| Formula | Space group | Case | Method | Remark | Result | expt. |
|---|---|---|---|---|---|---|
| tetragonal MgNi7Sb2 | I4/mmm, #139 | Mössbauer hyperfine parameters of 121Sb | r2SCAN | - | isomer shift against InSb (Sb) 1.94 mm/s; quadrupole coupling (Sb) 4.17 mm/s; field gradient Vzz (Sb) -9.50 ×10²¹ V/m²; field gradient's asymmetry (Sb) 0.00 | - |
| monoclinic La8Co3Pd2 | C2/m, #12 | - | r2SCAN | - | mean Bader charge (La) 1.01 e; mean Bader charge (Co) -1.57 e; mean Bader charge (Pd) -1.67 e | - |
| monoclinic Fr2Ga2As2O | C2/m, #12 | - | r2SCAN+rVV10 | - | quadrupole coupling size (O) 6.88 MHz; highest NQR line (O) 2.05 MHz | - |
| rhombohedral KScSeS | R3m, #160 | - | r2SCAN | - | nearest neighbours (Sc–S) 2.63 Å; nearest neighbours (Sc–Se) 2.72 Å; nearest neighbours (K–S) 3.16 Å | - |
| tetragonal Hf2InAl | P4/mmm, #123 | - | r2SCAN | - | quadrupole coupling size (In) 246 MHz; highest NQR line (In) 40.9 MHz; field gradient Vzz (Al) -2.84 ×10²¹ V/m²; field gradient's asymmetry (Al) 0.00; quadrupole coupling size (Al) 10.1 MHz; highest NQR line (Al) 3.02 MHz | - |
| triclinic P4O7Se | P-1, #2 | - | r2SCAN+rVV10 | - | formation energy -1.7 eV per atom | - |
| monoclinic Au5GeBi2 | Cm, #8 | - | r2SCAN | - | states at the Fermi level per eV per atom of its element (Au 5d) 0.084; states at the Fermi level per eV per atom of its element (Ge 4s) 0.067; states at the Fermi level per eV per atom of its element (Ge 4p) 0.43; states at the Fermi level per eV per atom of its element (Bi 6s) 0.029; states at the Fermi level per eV per atom of its element (Bi 6p) 0.46 | - |
| BaPb | Cmcm | - | r2SCAN | - | shear modulus 15.5 GPa; Young's modulus 39.0 GPa; Poisson ratio 0.26; density 6.85 g/cm³; hydrostatic bulk modulus 27.0 GPa; universal anisotropy index 0.78 | - |
| monoclinic Cu3Ag | P2_1/m, #11 | - | r2SCAN | - | interband ε2 (0.5 eV) 40; interband ε2 (0.75 eV) 8.5; interband ε2 (1 eV) 3.2; interband ε2 (1.25 eV) 1.6; interband ε2 (1.5 eV) 0.89; interband ε2 (2 eV) 5.7 | - |
| LiLa2FeO6 | R-3 | - | r2SCAN+U | - | electrons per atom (filled shells, La 5d) 1.1; band centre from the valence band top (filled shells, La 5d) -2.46 eV; electrons per atom (filled shells, La 4f) 0.2; band centre from the valence band top (filled shells, La 4f) -1.59 eV; electrons per atom (filled shells, Fe 3d) 5.6; band centre from the valence band top (filled shells, Fe 3d) -5.34 eV | - |
| monoclinic Zr2(PO4)2(SO4) | Pc, #7 | - | r2SCAN | - | distance to the next valence band 0.00 eV | - |
| orthorhombic V3Ru4Ge | Pmmm, #47 | - | r2SCAN | - | plasma frequency 3.78 eV; rms Fermi velocity 2.87 ×10⁵ m/s; resistivity times mean free path 11.4 ×10⁻¹⁶ Ω m²; lowest plasma frequency 2.29 eV; highest plasma frequency 4.37 eV; resistivity times mean free path along best axis 8.84 ×10⁻¹⁶ Ω m² | - |
| GeBr2 | P21/c | - | r2SCAN+rVV10 | - | distance to the next valence band 0.00 eV | - |
| orthorhombic ZnAlON | Pmc2_1, #26 | - | r2SCAN with spin–orbit coupling | - | r2SCAN gap with the coupling 2.48 eV | - |
| Y3IrTe2 | Immm | - | r2SCAN+rVV10 | metallic, and in good metals electrons carry most of the heat | bulk over shear modulus 2.12; longitudinal sound speed 3.98 km/s; transverse sound speed 2.14 km/s; mean sound speed 2.39 km/s; Debye temperature 236 K; minimum lattice thermal conductivity 0.50 W/(m K) | - |
| ScV3Ru4 | P4/mmm | - | r2SCAN | - | nearest neighbours (V–Ru) 2.59 Å; nearest neighbours (Sc–Ru) 2.67 Å | - |
| Ta2NbC3 | Immm | - | r2SCAN | - | quadrupole coupling size (Nb) 11.5 MHz; highest NQR line (Nb) 1.91 MHz | - |
| orthorhombic YBO2Se | Cmc2_1, #36 | - | HSE06 | - | calculated band gap 3.3 eV | band gap 3.45 eV (optical) |
| tetragonal Mg2Rh5GaSi2 | P4/mbm, #127 | - | r2SCAN | - | mean Bader charge (Mg) 1.64 e; mean Bader charge (Rh) -1.13 e; mean Bader charge (Ga) 0.47 e; mean Bader charge (Si) 0.94 e | - |
| hexagonal CaPt2Au3 | P6/mmm, #191 | - | r2SCAN | - | interband ε2 (0.5 eV) 15; interband ε2 (0.75 eV) 49; interband ε2 (1 eV) 39; interband ε2 (1.25 eV) 22; interband ε2 (1.5 eV) 21; interband ε2 (2 eV) 14 | - |
| C6H18Cl4P2Si | P21/c | - | HSE06 | - | calculated band gap 5.5 eV | - |
| trigonal RaPdPoO6 | P312, #149 | - | r2SCAN | - | electron density of states mass 1.9 m_e; effective density of conduction states at 300 K 6.6e+19 per cm³; distance to the next conduction band 0.65 eV; hole mass 6.8 m_e; hole density of states mass 13 m_e; effective density of valence states at 300 K 1.1e+21 per cm³ | - |
| monoclinic Pd8Ga2Ge | C2/m, #12 | - | r2SCAN | - | quadrupole coupling size (Ge) 8.17 MHz; highest NQR line (Ge) 1.28 MHz | - |
| orthorhombic SrRh2Si | Pmmn, #59 | - | r2SCAN | - | field gradient Vzz (Si) 1.93 ×10²¹ V/m²; field gradient's asymmetry (Si) 0.73 | - |
| Ir2O5 | C2/c | - | r2SCAN | - | shear modulus 99.3 GPa; Young's modulus 254 GPa; Poisson ratio 0.28; density 10.4 g/cm³; hydrostatic bulk modulus 189 GPa; universal anisotropy index 1.4 | - |
| CrZrVO6 | P42nm | - | r2SCAN+U | - | Curie temperature 39 K; mean field temperature 49 K; Curie Weiss temperature 49 K; magnon bandwidth 14 meV; spin wave stiffness 42 meV Å²; exchange stiffness 0.52 pJ/m | - |
| hexagonal Y2Zn6Sn3 | P-62m, #189 | Mössbauer hyperfine parameters of 119Sn | r2SCAN | - | isomer shift against CaSnO3 or SnO2 (Sn) 1.74 mm/s; quadrupole splitting (Sn) -0.55 mm/s; field gradient Vzz (Sn) 6.56 ×10²¹ V/m²; field gradient's asymmetry (Sn) 0.22 | - |
| tetragonal Zr4RhSi | P4/mcc, #124 | - | r2SCAN | - | reflectance (450 nm) 47 %; reflectance (550 nm) 57 %; reflectance (633 nm) 58 %; reflectance (650 nm) 59 % | - |
| orthorhombic Sr2Pt2Cu | Immm, #71 | - | r2SCAN | - | nearest neighbours (Pt–Cu) 2.61 Å; nearest neighbours (Sr–Pt) 3.14 Å | - |
| monoclinic C8H14N2O5 | Cc, #9 | - | r2SCAN+rVV10 | - | calculated band gap 4.6 eV | - |
| rhombohedral TiWC2 | R-3m, #166 | - | r2SCAN | - | mean interband ε2 from 800 to 2500 nm 46 | - |
| monoclinic Li4P2O7 | C2/c, #15 | - | r2SCAN | - | distance to the next valence band 0.00 eV | - |